At the optB86b-vdW level, monoclinic Ag₂Al₂Se₃Te (space group C2, monoclinic) (biaxially strained by -3% in the (001) plane) shows a theoretical E_g (direct) of 1.233 eV.
According to rVV10, rhombohedral InSc₃SeTe₅ (space group R3m, rhombohedral) has a V/N of 30 Å^3/atom.
According to HSEsol+SOC, hexagonal BaPtCu (space group P6̄m2, hexagonal) (cell parameters taken from BaPtZn) has an average DOS within approximately ±0.2 eV of the Fermi level of 0.310 states/eV per atom and a mean carrier speed at the Fermi energy of 7.741 10⁵ m/s.
According to MACE-MPA-0 (machine-learned potential), tetragonal Nb₃WMo₄ (space group P4/mmm, tetragonal) has a V/N of 17 Å^3/atom.
According to HSE06+D3(BJ), monoclinic Mo₂S₂SeTe (space group Cm, monoclinic) (biaxially strained by -1% in the (100) plane) has a theoretical E_g (direct) of 1.716 eV, an E(ε) − E(0) of 3.082 meV atom⁻¹ and a mean in-plane stress σ_∥ (positive = tensile) of -2.720 GPa.
At the r2SCAN meta-GGA level, tetragonal Sr₂Mn₂OSe₂F₂ (space group I4/mmm, tetragonal) (at p = 12 GPa) shows a theoretical band gap of 0.2 eV.
According to r2SCAN meta-GGA, tetragonal TaCoGe (space group P4/nmm, tetragonal) ([001] axis strained uniaxially by +1.5%) has a frequency of the lowest Γ-point optical mode (negative values denote imaginary frequencies) of 90.70 cm⁻¹.
According to SevenNet-l3i5 (machine-learned potential), tetragonal AgSc₄AlSe₈ (space group P4̄2m, tetragonal) has a formation enthalpy of -1.2 eV atom⁻¹.
At the r2SCAN meta-GGA level, monoclinic HgPb₃S₂Te₂ (space group Cm, monoclinic) shows a maximum zone-centre vibrational frequency of the computational cell of 237.8 cm⁻¹.
According to revM06, trigonal Ba₃P₂ (barium phosphide) (space group P3̄m1, trigonal) (remark: doubtful) has a theoretical E_g (direct) of 1.966 eV.
According to HSE06 hybrid DFT, tetragonal Cu₂HgPbS₄ (space group I4̄2m, tetragonal) (biaxially strained by +1% in the (001) plane) (remark: without LO-TO splitting) has a highest Γ-point phonon frequency of 314 cm⁻¹.
In the lab, ZnSe (zincblende, F-43m) shows a highest zone-centre phonon of 207 cm⁻¹ (Raman scattering). According to r2SCAN meta-GGA, ZnSe (space group P3m1) (remark: without LO-TO splitting) has a highest Γ-point phonon frequency of 247 cm⁻¹.
Experimentally, unstrained Al2O3 (phase not stated) has a band gap of 9.0 eV (bulk). According to DD-r2SCANH, rhombohedral Al₂O₃ (aluminum oxide) (space group R3m, rhombohedral) (cell parameters taken from Ga₂O₃) has a theoretical band gap of 6.6 eV.
According to HSE06 hybrid DFT, trigonal MgZn₂S₃ (space group P3m1, trigonal) (at p = 0.5 GPa) has a theoretical E_g (direct) of 3.595 eV.
According to DFT (PBEsol), tetragonal Zn₂AsBr (space group I4̄2d, tetragonal) has a bulk elastic modulus of 43 GPa.
According to r2SCAN meta-GGA, WPt4 (space group I4/m) has an average DOS within approximately ±0.4 eV of the Fermi level of 0.778 states/eV per atom and a maximum zone-centre vibrational frequency of the computational cell of 175.7 cm⁻¹.